{"compound": "V3Al", "space_group": "P4/mmm", "method": "r²SCAN", "density of states N(E) averaged over approximately EF ± 0.2 eV [states/eV per atom]": 0.703, "Fermi-surface average of vF [10⁵ m/s]": 2.918, "G_VRH [GPa]": 77.92, "Hill-averaged Young's modulus [GPa]": 202.6, "elastic stiffness coefficient c11 [GPa]": 280.6, "elastic stiffness coefficient c12 [GPa]": 117.3}
{"compound": "cubic K2SnCl6", "space_group": "Fm-3m", "system": "-1% biaxial strain in the (001) plane", "method": "r²SCAN", "total energy per atom referenced to zero strain [meV/atom]": 0.634, "avg. in-plane stress (+ = tension) [GPa]": -0.265}
{"compound": "BeCdGeO4", "space_group": "I-4", "method": "r²SCAN", "elastic stiffness coefficient c13 [GPa]": 82.71, "elastic stiffness coefficient c33 [GPa]": 108.2, "elastic stiffness coefficient c44 [GPa]": 56.05, "ν (Hill average)": 0.306, "longitudinal wave velocity of the polycrystalline aggregate [km s⁻¹]": 5.822, "S-wave velocity of the polycrystalline material [km s⁻¹]": 3.075}
{"compound": "FeHf2Pb", "space_group": "Cmcm", "method": "PBEsol+DMFT", "largest persistent d-electron local moment in the paramagnet [μ_B]": 0.643, "largest instantaneous d-shell magnetic moment [μ_B]": 1.825, "QP mass enhancement": 1.661}
{"compound": "CaCuRuSi2", "space_group": "C2", "method": "PBEsol", "ΔHf [eV atom⁻¹]": -0.57}
{"compound": "MgSe5Te2Zn6", "space_group": "R3m", "system": "(0001)-plane biaxial strain: -0.8%", "method": "PET-OMAD-S (machine-learned potential)", "atomic volume [Å³ per atom]": 24.2}
{"compound": "C7H3F2Bi", "space_group": "P21/m", "method": "r2SCAN+D3(BJ)", "atomic volume [Å³ per atom]": 13.3}
{"compound": "MgAgAlSe3", "space_group": "Cm", "system": "Cm order with 57% unlike pairs", "method": "HSE06", "calculated Eg [eV]": 1.23}
{"compound": "AlCrGa2Rh4", "space_group": "P4/mmm", "system": "under 3 GPa pressure", "method": "PBEsol", "density of states N(E) averaged over approximately EF ± 0.4 eV [states/eV per atom]": 0.548, "largest local magnetic moment (spin contribution) [μ_B]": 2.694}
{"compound": "CoIn2Sn", "space_group": "F-43m", "method": "HISS", "density of states N(E) averaged over approximately EF ± 0.2 eV [states/eV per atom]": 0.639, "Fermi-surface average of vF [10⁵ m/s]": 6.919}
{"compound": "Nb4Rh4As3P", "space_group": "Pm", "method": "PET-OMat-S (machine-learned potential)", "ΔHf [eV atom⁻¹]": -0.68}
{"compound": "Hg2Mg4SeTe5", "space_group": "P3m1", "method": "HSE06", "calculated direct band gap [eV]": 0.977}
{"compound": "FeNiMn2O6", "space_group": "R3", "method": "PBEsol", "remark": "not the ground state; doubtful: the cell isn't fully relaxed", "reflectivity at 589 nm [%]": 39.90, "refractive index at 589 nm": 2.197, "extinction coefficient κ (λ = 589 nm)": 2.098, "refractive index at 193 nm": 1.498, "extinction coefficient κ (λ = 193 nm)": 1.544}
{"compound": "Co3CuSe4S4", "space_group": "C2/m", "system": "+3% shear strain between [010] and [100]", "method": "HSE06", "calculated Eg [eV]": 0.00}
{"compound": "Ag2Al5Ta", "space_group": "I4/mmm", "method": "HSE06", "atomic volume [Å³ per atom]": 16.5}
{"compound": "LiGeBiSe3", "space_group": "P3m1", "system": "P3m1 order with 50% unlike pairs", "method": "MS1", "remark": "doubtful: it includes the strain energy of another functional's geometry", "ΔHf [eV atom⁻¹]": -0.50}
{"compound": "Al5Cr2TaTi", "space_group": "Cm", "method": "PET-OMat-S (machine-learned potential)", "ΔHf [eV atom⁻¹]": -0.15}
{"compound": "Mn2NNiPt", "space_group": "P4/mmm", "system": "under 10 GPa pressure", "method": "r²SCAN", "atomic volume [Å³ per atom]": 11.4}
{"compound": "Pd3Al", "space_group": "Pm-3m", "method": "WC", "elastic stiffness coefficient c44 [GPa]": 97.76, "ν (Hill average)": 0.351, "longitudinal wave velocity of the polycrystalline aggregate [km s⁻¹]": 5.236, "S-wave velocity of the polycrystalline material [km s⁻¹]": 2.506, "Debye temperature ΘD from the average sound velocity [K]": 345.2}
{"compound": "Li3NbO4", "space_group": "I-43m", "method": "PBEsol", "atomic volume [Å³ per atom]": 9.2, "measured": "volume = 9.30 Å³/atom (295 K, diffraction)"}
{"compound": "MgN5Sn4", "space_group": "Immm", "method": "PBEsol", "density of states N(E) averaged over approximately EF ± 0.2 eV [states/eV per atom]": 0.175, "G_VRH [GPa]": 66.24, "Hill-averaged Young's modulus [GPa]": 171.9, "ν (Hill average)": 0.298, "longitudinal wave velocity of the polycrystalline aggregate [km s⁻¹]": 5.660, "S-wave velocity of the polycrystalline material [km s⁻¹]": 3.037}
{"compound": "C6H9TlF3NO", "space_group": "P21/c", "method": "r2SCAN+D4", "remark": "doubtful: it includes the strain energy of another functional's geometry", "ΔHf [eV atom⁻¹]": -0.60}
{"compound": "CCl3F3Ge", "space_group": "C2/m", "system": "uniaxially strained by +3% along [100], zero transverse strain", "method": "HSE06+D3", "calculated direct band gap [eV]": 6.505}
{"compound": "Ba2O8P2Sr", "space_group": "R-3m", "method": "RPA@r2SCAN", "ΔHf [eV atom⁻¹]": -3.15}